With DFT-PBEsol, we obtain for nickel germanide (P4/nmm) a ρph(300 K) in the ab plane of 13.00 μΩ-cm, a ρph(300 K) along c of 7.864 μΩ-cm, an e-ph coupling constant of 0.251 and an electron MFP at room temperature of 12.65 nm. As measured, NiGe (Pnma) has a resistivity of 13.5 μΩ cm (film, 73 nm, 295 K) and a resistivity of 22 μΩ cm (film, 295 K).

With DFT-r2SCAN, we obtain for RbZnSbCl6 (P312) (remark: without LO-TO splitting) a maximum zone-center phonon frequency (no LO-TO splitting) of 258 cm⁻¹.

Calculations on the lithium thorium tin selenide Li2ThSnSe4 (P2/m) (-3% (001) biaxial strain, out-of-plane dimension fixed) with DFT-r2SCAN yield a softest optical mode frequency at q = 0 (negative if unstable) of 41.32 cm⁻¹.

With SCAN, we obtain for V3MoSe2Te6 (P3m1) (fixed W3MoSe2Te6 cell) a net spin moment of 0.26 μB per atom.

With DFT-HSE06, we obtain for intermetallic AuPd3 (Pmm2) a density of states N(E) averaged over approximately EF ± 0.2 eV of 0.941 states/eV per atom and an avg. Fermi velocity vF of 3.380 10⁵ m/s.

With DFT-r2SCAN, we obtain for copper germanium sulfide (Imm2) a softest optical mode frequency at q = 0 (negative if unstable) of 68.54 cm⁻¹.

Calculations on Ga3AlBAs5 (R3m) with GFN1-xTB (tight binding) (remark: without LO-TO splitting) yield a maximum zone-center phonon frequency (no LO-TO splitting) of 602 cm⁻¹.

With DFT-HSE06, we obtain for Cd2Sn2As2BiSb (C2) (uniaxial strain ε = -1.2% along [100]) an atomic volume of 32.0 Å³ per atom.

Calculations on intermetallic Ni2In (Fd-3m) with DFT-PBEsol yield a formation energy of -0.05 eV/atom.

Calculations on CaHe2HfF6 (Fm-3m) with DFT-PBEsol yield an εs of 5.7.

With PET-OMat-S (machine-learned potential), we obtain for tribarium tungstate (R-3) a polycrystalline shear modulus in the Voigt-Reuss-Hill approximation of 25.64 GPa, a Young's modulus (Voigt–Reuss–Hill average) of 69.54 GPa, an elastic stiffness coefficient c11 of 124.2 GPa, an elastic stiffness coefficient c12 of 59.58 GPa, an elastic stiffness coefficient c13 of 61.77 GPa and an elastic stiffness coefficient c33 of 110.9 GPa.

Calculations on scheelite-type CaMoO4 (I41/a) (+1% biaxial strain in the (110) plane) with DFT-HSE06 yield an atomic volume of 13.3 Å³ per atom. Experiment gives unstrained CaMoO4 (I41/a) a volume of 12.99 Å³/atom (298 K, diffraction).